At the HSE level, tetragonal Cu₂La₂S₅ in P4₂/m, No. 84 shows a ΔH_f of -1.34 eV per atom.
At the GGA-PBEsol level, monoclinic Hf₂TaW₆ in C2/m, No. 12 shows a Debye temperature from elastic wave velocities of 285.7 K.
According to GGA-PBEsol, orthorhombic CoPd in Pmma, No. 51 (biaxial ε_∥ = +3%, (001) plane) has a net spin moment of 1.12 μ_B/atom. Experiment gives unstrained CoPd (Fm-3m) a saturation moment per atom of 1.16 μB (extrapolated to 0 K and infinite field, magnetic induction).
According to LAK, cubic CrSi in P2₁3, No. 198 (-3% uniaxial strain parallel to [110]) has a calculated VBM–CBM gap of 0.00 eV. When unstrained CrSi (P213) is measured, the band gap is 0 eV (metallic, no gap).
According to r²SCAN, trigonal Mg₃Mn₃Se₂Te₄ in P3m1, No. 156 has a largest single-site spin moment (m_max) of 4.446 μB.
At the r²SCAN level, monoclinic MoO₆Sr₃ in P2₁/c, No. 14 shows a shortest bond length from O to its first coordination sphere of 1.924 Å and a longest O–X distance (X = first-shell neighbor) of 1.943 Å.
According to MS2, orthorhombic CoO₄V in Cmmm, No. 65 (biaxial ε_∥ = +1%, (100) plane) has an average DOS within approximately ±0.2 eV of the Fermi level of 0.271 states/eV per atom.
At the PET-OMAD-S (machine-learned potential) level, tetragonal Ir₃Si in I4/mcm, No. 140 (biaxial ε_∥ = +3%, (001) plane) shows a cell volume per atom of 14.0 Å3/atom.
According to HSE, monoclinic ordered CuIn₀.₅Al₀.₅O₂ in P2/m, No. 10 has a calculated VBM–CBM gap of 2.52 eV.
At the r²SCAN level, rhombohedral Cd₄SnTe₅ in R3̄m, No. 166 shows a ΔH_f of -0.39 eV per atom.
According to GGA-PBEsol, half-Heusler TiCoSb in F-43m has a unit-cell edge length a of 5.817 Å, a ρ of 7.711 g/cm3 and a mean NN distance of 2.519 Å. Experiment gives it a = 5.882 Å (half-Heusler, MgAgAs type, ceramic, 300 K, X-ray powder diffraction with Ge standard).
According to rev-vdW-DF2, rhombohedral AsNaSn in R3̄m, No. 166 has a ΔH_f of -0.26 eV per atom.
At the r²SCAN level, hexagonal As₂AuBa₂Cu in P6̄m2, No. 187 shows a calculated VBM–CBM gap of 0.00 eV.
At the GGA-PBEsol level, ZnGaNO in Pca21 (+1.5% uniaxial strain along [100]) shows a calculated direct band gap of 1.233 eV.
At the r2SCAN+D3(BJ) level, rhombohedral BF₂KO₃Zn₂ in R32, No. 155 (remark: doubtful: it includes the strain energy of another functional's geometry) shows a ΔH_f of -2.35 eV per atom.
At the HSE06+D3 level, rhombohedral C₄F₆ in R3̄m, No. 166 (P = 6 GPa) shows a unit-cell edge length a of 6.990 Å, a c of 7.541 Å, a ρ of 2.530 g/cm3, a mean NN distance of 1.307 Å, a shortest bond length from C to its first coordination sphere of 1.185 Å and a longest C–X distance (X = first-shell neighbor) of 1.444 Å.